{"formula": "A15 Cr3Ga", "experiment": "volume = 12.58 Å³/atom (diffraction)", "xc": "DFT-PBEsol", "cell volume per atom [Å^3/atom]": 11.7}
{"formula": "tetragonal potassium azide", "experiment": "volume = 16.62 Å³/atom (diffraction)", "xc": "HSE06+D3", "cell volume per atom [Å^3/atom]": 15.9}
{"formula": "α-manganous sulfate", "experiment": "volume = 12.09 Å³/atom (diffraction)", "xc": "r²SCAN0", "cell volume per atom [Å^3/atom]": 12.0}
{"formula": "YAH (yttrium monoaluminate)", "experiment": "volume = 12.34 Å³/atom (diffraction)", "xc": "DFT-r2SCAN", "cell volume per atom [Å^3/atom]": 11.8}
{"formula": "Heusler Ru2MnGa", "sg": "Fm-3m", "xc": "r²SCAN0", "cell volume per atom [Å^3/atom]": 13.3}
{"formula": "chromite (FeCr2O4)", "experiment": "volume = 10.50 Å³/atom (diffraction)", "xc": "rev-vdW-DF2", "cell volume per atom [Å^3/atom]": 10.3}
{"formula": "Ti2Ga", "sg": "P63/mmc", "experiment": "volume = 16.15 Å³/atom (diffraction)", "xc": "BLYP", "cell volume per atom [Å^3/atom]": 16.8}
{"formula": "NiTa2O6", "sg": "P42/mnm", "experiment": "volume = 11.33 Å³/atom (diffraction)", "xc": "DFT-PBEsol", "cell volume per atom [Å^3/atom]": 11.2}